LDA predicts that SnSi₅ in I4̄m2, No. 119 has a bulk modulus of 85 GPa. When Mo (Im-3m) is measured, the bulk modulus is 262.6 GPa (298 K, ultrasonic pulse superposition). PBE predicts that Mo in Im-3m has a bulk modulus of 260 GPa.